Simulation summary

* cubic barium stannate, under 10 GPa: PW91 computed Eg^dir 2.042 eV; vs lab value: BaSnO3 (cubic perovskite, Pm-3m) at ambient pressure: smallest direct gap 3.1 eV (single crystal, optical transmission)